First-principles data

formula, space group, case, theory, remark, result, experimental value
MgHf4Nb6Sn4C8, P2/m, -, DFT (r2SCAN), -, bulk elastic modulus 139 GPa, -
SnZn11Te8Se4, "P1, No. 1", -, hybrid DFT (HSE06), -, calculated bandgap 1.65 eV, -
WVC2(10-12) surface, "P63/mmc, No. 194", -, DFT (r2SCAN), -, surface energy per unit area 2.86 J/m2, -
Bi2O3, "I213, No. 199", -, hybrid DFT (HSE06), -, "calculated smallest direct band-gap energy Eg,dir 3.25 eV", "Bi2O3 (β, tetragonal, P-421c): band gap 2.58 eV"
Rb3Sc8S12, P2/m, no spin, r2SCAN+rVV10, -, V/N 22.5 Å³/atom, -
Pd6Fe7, "Pbam, No. 55", H interstitial defect (H_i), DFT (r2SCAN), -, ΔM_tot of the cell on adding one H atom -0.35 μB; net magnetic moment reduction caused by one added H atom 0.35 μB, -
Sn2InNi2Sb(0001) surface, "R-3m, No. 166", slab: large, DFT (r2SCAN), -, r²SCAN ΔE_ads(H) 0.16 eV; energy of adsorption of CO (r²SCAN meta-GGA) -0.88 eV; r2SCAN adsorption energy of H relative to that of CO 1.04 eV, -
PdGeS, "Pca21, No. 29", -, DFT (r2SCAN), -, V/N 17.3 Å³/atom, -
AgKCsTeBr, "Cmc21, No. 36", -, r2SCAN+rVV10, -, E_hull (compound itself excluded from the hull) 36 meV atom⁻¹, -
MgUHf22O24N16, Pm, "gap: own, wavelength: 589, thickness: 500", "r2SCAN with independent particles and r2SCANh's gap, where absorption reaches 1 per μm", 0.44 eV above the gap, threshold energy hν for an absorption coefficient of 1 per micron 3.07 eV, -
ZnDyAsO, "R-3m, No. 166", -, hybrid DFT (HSE06), -, V/N 17.4 Å³/atom, -
TiHf17O19N11, "Cm, No. 8", -, DFT (r2SCAN), -, shear modulus 82 GPa; Young's modulus 216 GPa, -
Sc4SbTe3, "I4/mmm, No. 139", -, r2SCAN+rVV10, -, shear modulus 37 GPa; Young's modulus 95 GPa, -
V3CuPb4O12(11-20) surface, "P-3, No. 147", -, DFT (r2SCAN), may be polar, surface energy per unit area 0.51 J/m2, -
CuNi3Dy3, "Cmcm, No. 63", -, DFT (r2SCAN), -, V/N 18.1 Å³/atom, -
SrNi3In2, P6/mmm, -, DFT (r2SCAN), -, crystallographic density Dx 7.51 g/cm3; E_hull (compound itself excluded from the hull) 109 meV atom⁻¹; atomization energy per atom 3.62 eV per atom; N(EF) 0.39 per eV per atom, -
InNb2S4, R-3m, -, r2SCAN+rVV10, -, net magnetic moment μ 0.00 μB per atom, -
spinel CdAl2S4, Fd-3m, -, DFT (r2SCAN), -, crystallographic density Dx 3.58 g/cm3; E_hull (compound itself excluded from the hull) 23 meV atom⁻¹; atomization energy per atom 4.01 eV per atom, "density 3.65 g/cm³ (spinel, high-pressure phase, made at 4.5 GPa and 400 C, X-ray density)"
h-GaTe(0001) surface, -, -, DFT (r2SCAN), -, ionization potential (IP) 5.21 eV, GaTe (C2/m): ionisation energy 4.95 eV
NbFeSi2, Pbam, -, DFT (r2SCAN), -, bulk elastic modulus 179 GPa, -
Ta21Se4S3, "Cm, No. 8", -, DFT (r2SCAN), -, crystallographic density Dx 13.28 g/cm3; E_hull (compound itself excluded from the hull) 53 meV atom⁻¹; atomization energy per atom 7.06 eV per atom; N(EF) 0.57 per eV per atom, -
Co15Nb16Ge16, "I-43m, No. 217", -, DFT (r2SCAN), -, net magnetic moment μ 0.00 μB per atom, -
Ga2Y2SrO7(1 0 3) surface, "I4/mmm, No. 139", -, r2SCAN+rVV10, -, ionization potential (IP) 5.05 eV, -
CaTe, P63/mmc, -, DFT (r2SCAN), -, V/N 39.9 Å³/atom, CaTe (Fm-3m): volume 31.93 Å³/atom (diffraction)
LiP3H2, "Cc, No. 9", -, DFT (r2SCAN), -, V/N 16.6 Å³/atom, -
IrInS3, "R3m, No. 160", -, optB86b-vdW, -, heat of formation -0.43 eV per atom, -
Ti2InOTe2, "P4/mmm, No. 123", -, DFT (r2SCAN), -, heat of formation -1.33 eV per atom, -
Mg6NbSb2N9, C2/m, -, r2SCAN+rVV10, -, V/N 10.6 Å³/atom, -
4H-SiC(10-10) surface, -, -, DFT (r2SCAN), -, surface energy per unit area 3.17 J/m2, SiC (phase not stated): mean surface energy 2.8 J/m² (ceramic)
SnZnLi2Se2S2(0 1 0) surface, "Pc, No. 7", -, DFT (r2SCAN), -, ionization potential (IP) 6.20 eV, -
VTl3O4, "I-43m, No. 217", -, DFT (r2SCAN), -, heat of formation -1.60 eV per atom, -
NaSc18S21, P-62m, -, r2SCAN+rVV10, -, heat of formation -2.11 eV per atom, -